First-principles data

Formula	Symmetry	System	Method	Remark	Result	expt.
cubic CdSe₂	Fm-3m	-	HSE06	-	density of states N(E) averaged over approximately EF ± 0.2 eV 0.607 states/eV per atom; mean magnitude of the group velocity on the Fermi surface 8.591 10⁵ m/s	-
monoclinic C₁₂H₁₆CdN₂O₈	C2/m	under an applied pressure of 3 GPa	r²SCAN+D3(BJ)	-	volume per atom 8.4 Å³/atom	C12H16CdN2O8 (C2/m) at ambient pressure: volume 9.86 Å³/atom (293 K, diffraction)
hexagonal CrHf₆Sn₂	P-62m	(10-10)-plane biaxial strain: +3.6%	r²SCAN	-	reflectance R at λ = 589 nm 49.43 %; real part of the complex refractive index at 589 nm 3.295; real part of the complex refractive index at 193 nm 1.689; k (193 nm) 2.125	-
monoclinic C₆H₅FN₂O₂	P2₁/c	-	rVV10	doubtful	CBM effective mass 3.08 m₀	-
CaMgSc8Cd2Zn4	P2/m	-	r²SCAN	-	volume per atom 21.3 Å³/atom	-
rhombohedral Ga₂MgS₄	R3m	-	r²SCAN	doubtful	harmonic mean of the directional hole effective masses 0.851 m₀	-
rhombohedral Cl₆FeIn₂Pb	R-3	-2.4% [11-20] uniaxial strain	MACE-MPA-0 (machine-learned potential)	-	volume per atom 29.3 Å³/atom	-
hexagonal CuTe₂Zr₆	P-62m	-	GGA-PBEsol	-	density of states N(E) averaged over approximately EF ± 0.2 eV 0.561 states/eV per atom	-